First-principles data

compound  space group  case  theory  remark  result  lab value
bcc gold  -  -  WC  -  electronic density of states near the Fermi level (within about 0.4 eV) 0.285 states/eV per atom  -
Gd2Ir3Rh3C2  R-3m  1/1 superlattice  DFT-PBEsol  -  total magnetic moment per atom 1.4 μB/atom  -
Ta2WAl  P4/mmm  -  RPA@r2SCAN  -  E_form -0.1 eV per atom  -
Au8CuAgIn2  Pmma  2/2 superlattice  DFT (r2SCAN)  -  V/N 18 Å^3/atom  -
UCo2Ni2Sn  Imm2  1/1 superlattice  DFT-PBEsol  -  V/N 14 Å^3/atom  -
FeRhPt  I4mm  -  DFT (r2SCAN)  not the ground state  total magnetic moment per atom 1.5 μB/atom  -
ordered RbSr0.5Ca0.5As0.5P0.5  Pmm2  1/1 superlattice  hybrid DFT (HSE06)  -  E_form -0.8 eV per atom  -
K2AlInSb2  Cm  1 + 1 superlattice  PET-OMAD-S (machine-learned potential)  -  Hill shear modulus 8.37 GPa; Hill-averaged Young's modulus 22.33 GPa; ω_max(Γ) of the simulation cell 259.5 1/cm; ν_H 0.334; longitudinal acoustic velocity (polycrystalline average) 2.971 km/s; v_t (polycrystal) 1.482 km/s  -
CdO  Fm-3m  -  mBEEF  -  median photon energy hν for optical transitions 5.941 eV  -
L12 TiCo3  Pm-3m  -  DFT-PBEsol  -  V/N 11 Å^3/atom  volume 11.80 Å³/atom (diffraction)
Ni6SnSb  P-6m2  1/1 superlattice  PBEsol+DMFT  -  long-time d-shell moment in the paramagnet (maximum over sites) 0.090 Bohr magnetons; largest instantaneous d-electron local moment 0.981 Bohr magnetons; mass enhancement factor 1.509  -
CaMgCu2  P4/mmm  -  DFT-PBEsol  -  calculated band gap 0.0 eV  -